Computed values

tetragonal AuLa₃N₃ (space group P4/mmm) was studied in vdW-DF2, where its second-order elastic constant C33 equals 222.7 GPa, its second-order elastic constant C44 equals 48.73 GPa, its VRH Poisson's ratio equals 0.276, its aggregate compressional wave velocity VP equals 4.768 km s⁻¹, its transverse sound velocity vt of the polycrystalline aggregate equals 2.652 km s⁻¹ and its θD from the mean sound velocity equals 324.5 K. orthorhombic Cu₄Pd₈Sc₃Y (space group Immm) (ε_[001] = -0.75%, uniaxial) was studied in DFT (PBEsol), where its N(E) within ~0.4 eV of EF equals 0.330 states/eV per atom, its strain energy per atom equals 0.486 meV/atom and its uniaxial stress (tension positive) equals -1.181 GPa. hexagonal Cu₃Ta (space group P-6m2) was studied in HSE06 hybrid DFT (remark: without LO-TO splitting), where its highest Γ-point phonon frequency equals 223 1/cm. Within r2SCAN meta-GGA, monoclinic V₅TaO₁₂ (space group C2/m) is found to have an enthalpy of formation of -2.8 eV atom⁻¹. Within LAK, tetragonal CuBaPS₄ (space group I-4) is found to have an effective mass of electrons of 1.55 m0. Within HSE06 hybrid DFT, rhombohedral Ga₇As₄Sb₃ (space group R3) is found to have a computed Eg^dir of 0.986 eV and a hole effective mass (harmonic mean over directions) of 0.110 m0. Within rev-vdW-DF2, monoclinic Bi₃S₄ (space group C2/m) is found to have an enthalpy of formation of -0.4 eV atom⁻¹. hexagonal Sb₂Si₃S₉ (space group P6₃/m) was studied in DD-PBE0, where its computed energy band gap equals 2.9 eV. Within HSE06 hybrid DFT, tetragonal Pb₄SnS₃Se₂ (space group I4/mmm) is found to have an enthalpy of formation of -0.5 eV atom⁻¹. rhombohedral Hf₂SrBaO₆ (space group R3m) (with the lattice vectors of BaSrTi₂O₆) was studied in r2SCAN meta-GGA (remark: doubtful), where its hole effective mass (harmonic mean over directions) equals 1.145 m0. Within MACE-MPA-0 (machine-learned potential), CsK3S2 (space group I-42d) is found to have an enthalpy of formation of -1.0 eV atom⁻¹. Within DFT (PBEsol), an atomically thin sheet of CuCl₂ (uniaxially strained in-plane by -1.2%, normal to a shortest lattice vector) is found to have an electron affinity (EA) of 6.3 eV. In experiments on unstrained CdGeAs2 (I-42d), the band gap is 0.57 eV. CdGeAs2 (space group I-42d) (on the lattice of CdGeP2) was studied in HSE06 hybrid DFT, where its computed energy band gap equals 1.2 eV. RuCo2Ni2Al5 (space group R3m) was studied in HSE06 hybrid DFT (remark: doubtful: it includes the strain energy of another functional's geometry), where its enthalpy of formation equals -0.7 eV atom⁻¹. hexagonal Ir₆TiNb (space group P-6m2) was studied in PET-OMAD-S (machine-learned potential), where its V/N equals 14 Å3/atom. Within TASK, trigonal ZnCd₃SeTe₃ (space group P3m1) is found to have an optical transition energy (median) of 5.622 eV. Within DD-r2SCANH, monoclinic C₅H₈O₃ (space group C2/c) is found to have a computed Eg^dir of 11.04 eV. In experiments on C8H12N4 (P-1), a = 5.422, b = 6.157, c = 7.628 Å (183 K, X-ray diffraction, on the paper's own axes). Within HSE06+D3, triclinic C₈H₁₂N₄ (space group P-1) (ε_[001] = +2.4%, uniaxial) is found to have a length of lattice vector a of 5.294 Å, a lattice parameter b of 6.055 Å, a c-axis length of 7.674 Å, a ρ of 1.192 g/cm³, an average nearest-neighbour interatomic distance of 1.143 Å and a minimum first-shell distance around C of 1.088 Å. In4Al2NAs5 (space group P3m1) (-3% biaxial strain in the (0001) plane) was studied in vdW-DF-cx, where its computed energy band gap equals 0.0 eV. trigonal TiW₃C₂Ge₂ (space group P3m1) was studied in DFT (PBEsol), where its second-order elastic constant C33 equals 319.4 GPa, its second-order elastic constant C44 equals 148.3 GPa, its VRH Poisson's ratio equals 0.311, its aggregate compressional wave velocity VP equals 5.408 km s⁻¹, its transverse sound velocity vt of the polycrystalline aggregate equals 2.833 km s⁻¹ and its θD from the mean sound velocity equals 400.5 K. rhombohedral Li₂Cu₂Pd (space group R-3m) (with the lattice vectors of PdCu₂Zn₂) was studied in DFT (PBEsol), where its bulk elastic modulus equals 62 GPa. When AgSrAs (P63/mmc) is measured, the volume is 24.55 Å³/atom (diffraction). Within PET-OMAD-S (machine-learned potential), hexagonal AgSrAs (space group P-6m2) is found to have a V/N of 25 Å3/atom. Within DFT (PBEsol), tetragonal NiCoFe₂ (space group P4/mmm) (-3% (110) biaxial strain) is found to have a length of lattice vector a of 2.864 Å, a c-axis length of 5.147 Å, a ρ of 9.031 g/cm³, an average nearest-neighbour interatomic distance of 2.355 Å, a minimum first-shell distance around Fe of 2.354 Å and a first-shell Fe bond distance (max.) of 2.864 Å. Within r2SCAN meta-GGA, cubic SnAu₄Sc (space group F-43m) is found to have an enthalpy of formation of -0.2 eV atom⁻¹. Within r2SCAN meta-GGA, tetragonal AgSe (space group I4/m) (ε_[001] = +2.4%, uniaxial) is found to have a N(E) within ~0.2 eV of EF of 0.349 states/eV per atom, a strain energy per atom of 4.943 meV/atom and a uniaxial stress (tension positive) of 2.649 GPa. Within TM, tetragonal CdPt₂Sc (space group P4/mmm) (at a pressure of 20 GPa) is found to have a N(E) within ~0.2 eV of EF of 0.247 states/eV per atom and an average Fermi velocity of 8.285 10⁵ m/s. tetragonal Cu₃Ti₂ (space group I4/mmm) (applied [001]–[100] shear of +1.5%) was studied in HSE06 hybrid DFT, where its net magnetic moment μ equals 0.3 μ_B/atom. Within PET-OMat-S+D3(BJ) (machine-learned potential), rhombohedral LaSI (space group R-3m) is found to have a V/N of 34 Å3/atom. Within PET-MAD-S 1.6 (machine-learned potential), trigonal MoVSi₃C₅ (space group P3m1) is found to have an enthalpy of formation of -0.1 eV atom⁻¹. Ru3PtAl4 (space group Pmmm) was studied in HSE06 hybrid DFT, where its enthalpy of formation equals -1.0 eV atom⁻¹. monoclinic Ru₂FeCrTa₂ (space group C2/m) (ε_[100] = +1.5%, uniaxial) was studied in r2SCAN meta-GGA (remark: doubtful), where its V/N equals 15 Å3/atom. tetragonal Ag₅Ti₂ (space group I4/mmm) (ε_[100] = +1.5%, uniaxial) was studied in AM05, where its N(E) within ~0.2 eV of EF equals 0.423 states/eV per atom.